Simulation summary

PET-OMat-S (machine-learned potential) gives orthorhombic In3N7Sc2Y2 (space group Imm2) an E_form of -0.92 eV atom⁻¹. PBEsol gives CrMnB8 (space group C2/m) (remark: doubtful: it includes the strain energy of another functional's geometry) an E_form of -0.32 eV atom⁻¹. PBEsol predicts that monoclinic sodium sulfhydrate (space group P21/m) has an E_form of -0.71 eV atom⁻¹. As measured, NaHS (R-3m) has a formation enthalpy of -238.9 kJ/mol, or -0.8253 eV/atom (298.15 K). rev-vdW-DF2 gives MgZn3Se4 (space group P-43m) an E_form of -0.81 eV atom⁻¹. r2SCAN gives monoclinic ordered Hf0.5Zr1.5CSi (space group Pm) an E_form of -0.49 eV atom⁻¹. r2SCAN gives triclinic C4Ca3CdO12 (space group P-1) an E_form of -2.21 eV atom⁻¹. PBEsol gives orthorhombic BiIO2Sr (space group Cmcm) an E_form of -1.95 eV atom⁻¹. PBE predicts that cubic CuY (space group Pm-3m) has an E_form of -0.25 eV atom⁻¹. As measured, CuY (Pm-3m) has a formation enthalpy of -39 kJ/mol. r2SCAN+rVV10 predicts that monoclinic AgAu2Pt3 (space group C2) (remark: doubtful: it includes the strain energy of another functional's geometry) has an E_form of 0.02 eV atom⁻¹. PBEsol predicts that Ta5NbN6 (space group P-62m) has an E_form of -1.37 eV atom⁻¹. LDA predicts that hexagonal CuS3Sc3Se2 (space group P-62m) (remark: doubtful: it includes the strain energy of another functional's geometry) has an E_form of -1.17 eV atom⁻¹. PBEsol gives Mg6ZnCdS8 (space group P-1) (remark: doubtful: it relaxed to a cell whose proportions differ from the given one's by over 8%) an E_form of -1.24 eV atom⁻¹. PET-OMat-S (machine-learned potential) gives MoW5CoIr (space group Pmm2) an E_form of 0.06 eV atom⁻¹. r2SCAN gives trigonal lithium gallium disulfide (space group P3m1) (remark: doubtful: it includes the strain energy of another functional's geometry) an E_form of -1.06 eV atom⁻¹. PBE predicts that orthorhombic AlAs2K2Na (space group Ibam) has an E_form of -0.58 eV atom⁻¹. PBE gives rhombohedral ordered Mg0.5Zn0.5Si0.5Ge0.5O3 (space group R3) an E_form of -2.13 eV atom⁻¹. r2SCAN gives monoclinic ordered Sn0.5Ge0.25Si1.25C (space group Pm) an E_form of 0.66 eV atom⁻¹. SevenNet-0 (machine-learned potential) predicts that rhombohedral LaO6Sb2Sc (space group R3m) has an E_form of -2.39 eV atom⁻¹. rev-vdW-DF2 predicts that MgGeSi2O6 (space group R3) has an E_form of -2.47 eV atom⁻¹. PBEsol gives NbPt2 (space group Immm) an E_form of -0.74 eV atom⁻¹. SevenNet-l3i5 (machine-learned potential) gives orthorhombic GeO4Ru (space group Cmmm) an E_form of -1.24 eV atom⁻¹. MACE-MPA-0 (machine-learned potential) predicts that rhombohedral B2BaO7Sc2 (space group R32) has an E_form of -3.13 eV atom⁻¹. SevenNet-0 (machine-learned potential) predicts that cubic AuPt3 (space group Pm-3m) has an E_form of 0.06 eV atom⁻¹. PBEsol gives rhombohedral AlAsGaN (space group R3m) an E_form of -0.26 eV atom⁻¹.